La3TaO7 [Cmmm], +1% biaxial strain in the (001) plane by DFT-PBE → strain energy 1.783 meV per atom, half-trace of the in-plane stress tensor (compression negative) 2.034 GPa
Cr₂NbO₆ [Aea2] by PBE+U → maximum site-projected spin moment 2.740 μB
B₆N₅P [Cm] by DFT-PBE → atomic volume 6.9 Å³ per atom
AlB₄N₅ [R3m] by optB88-vdW → E_form -1.22 eV/atom
Ba3Nb2SnO9 [P4/mmm] by DFT-r2SCAN (remark: doubtful: it includes the strain energy of another functional's geometry) → E_form -2.87 eV/atom
BrF3 [Cmc21], +1% biaxial strain in the (001) plane by PBE+D3 → calculated bandgap 2.07 eV
La2Mn3AuSi4 [P-4m2], +1.5% biaxial strain in the (001) plane, other dimensions held by DFT (LDA) → electron spin polarization in an energy window around EF -18.66 %, half-trace of the in-plane stress tensor (compression negative) 3.739 GPa
nitratine (NaNO₃), at 8 GPa by GW (G0W0@PBEsol) → calculated direct gap Eg,dir 7.359 eV
Co₄GeSi₃ [Pm] by DFT-PBE → DOS within ~0.2 eV of EF 0.430 states/eV per atom, electron spin polarization in an energy window around EF -21.71 %, maximum site-projected spin moment 0.403 μB
TaWN2 [P3m1], +2% uniaxial strain along [0001] by DFT-r2SCAN → strain averaged over the two transverse directions -0.968 %
Zr₂Hf₂C₃N [R3̄m], -3.6% biaxial strain in the (0001) plane, other dimensions held by SevenNet-l3i5 (machine-learned potential) → strain energy 62.67 meV per atom, half-trace of the in-plane stress tensor (compression negative) -23.61 GPa
Na2Ge2Se5 [Cmcm], -0.8% uniaxial strain along [010] by DFT-HSE06 → calculated bandgap 2.64 eV
MoWO₆, two-dimensional (2D) nanosheet, +1.5% uniaxial strain along a shortest lattice vector by revTPSS (remark: doubtful) → electron affinity χ 6.90 eV
TiO2 [P42/nmc], on the lattice of ZrO2 by DFT-PBE → orientationally averaged effective hole mass (harmonic average) 1.200 mₑ [experimental value: unstrained TiO2 (anatase, I41/amd): hole mass 0.8 m_e]
SnTiBa₂O₆ [P4/mmm], +4.5% biaxial strain in the (001) plane by PBEsol+U → calculated bandgap 1.08 eV
MoP [P6̄m2], at 10 GPa by PET-MAD-S 1.6 (machine-learned potential) (remark: without LO-TO splitting) → ω_max(Γ) 392 cm^-1 [experimental value: MoP (P-6m2) at ambient pressure: highest zone-centre phonon 409 cm⁻¹ (single crystal, Raman at room temperature)]
gamma′-Co₃Ta, -1.5% biaxial strain in the (111) plane by DFT-PBEsol → lattice parameter a 3.562 Å, ρ_calc 13.15 g/cm^3, avg. NN distance rNN 2.499 Å, distance from cobalt to the closest atom in its first coordination shell 2.499 Å, largest Co–ligand distance in the first coordination shell 2.539 Å, perpendicular strain ε⊥ along the (111) normal 0.841 % [experimental value: unstrained Co3Ta (Pm-3m): a = 3.647 Å (295 K); unstrained Co3Ta (α, Cu3Au type, Pm-3m): density 12.25 g/cm³ (X-ray density, metastable phase, X-ray diffraction)]
TiHfN₂ [P4/mmm], +1.5% shear strain between [110] and [001] by DFT-PBE → avg. NN distance rNN 2.133 Å, distance from nitrogen to the closest atom in its first coordination shell 2.041 Å, largest N–ligand distance in the first coordination shell 2.342 Å
Rb₃NaH₄ [C2] by DFT-PBE → atomic volume 24.2 Å³ per atom
TaVC₂ [P6̄], at 5 GPa by DFT-r2SCAN → calculated bandgap 0.00 eV
Pb₃Mg₂Se₅ [I4/mmm], -0.8% uniaxial strain along [100] by PET-OMat-S (machine-learned potential) → strain energy 0.284 meV per atom, stress along the uniaxial loading direction (positive for tension) -0.428 GPa
rutile GeO₂, -0.8% uniaxial strain along [100] by HSE06@PBE → calculated bandgap 3.44 eV [experimental value: unstrained GeO2 (rutile, P42/mnm): optical gap 5.35 eV (direct-allowed transition)]
In3Ag5O4 [C2/m] by MACE-MPA-0 (machine-learned potential) → atomic volume 19.6 Å³ per atom
PdSi [Pmmn], on the lattice of NiSi by PET-OMat-S (machine-learned potential) → minimum optical phonon frequency ω_min at the Γ point (imaginary modes negative) 194.4 cm^-1
Ga₂InSc₂N₅ [R3̄m] by DFT-PBE → orientationally averaged effective hole mass (harmonic average) 0.703 mₑ
B2 RhFe by DFT-PBEsol → lattice parameter a 2.975 Å, ρ_calc 10.02 g/cm^3, avg. NN distance rNN 2.576 Å [experimental value: a = 2.99 Å (B2)]
WMgCd₂O₆ [I4/m], on the lattice of Sr2MgWO6 by DFT-PBE → electron effective mass m* 0.29 mₑ
Na₂K₂GeSe₄ [Fddd] by DFT-PBE → E_form -0.95 eV/atom
HfRuV2S8 [P2/m] by DFT-r2SCAN (remark: doubtful: it includes the strain energy of another functional's geometry) → E_form -0.89 eV/atom
Ag₂PtH₂ [Immm], +0.75% uniaxial strain along [010] by DFT-PBEsol → atomic volume 11.4 Å³ per atom
Cu2CdHfO4 [C2/m], +3% biaxial strain in the (001) plane, other dimensions held by DFT-PBE → avg. NN distance rNN 1.978 Å, distance from hafnium to the closest atom in its first coordination shell 2.105 Å, largest Hf–ligand distance in the first coordination shell 2.166 Å
Al₂GaInN₄ [P6̄m2], at 8 GPa by DFT (LDA) → orientationally averaged effective hole mass (harmonic average) 0.576 mₑ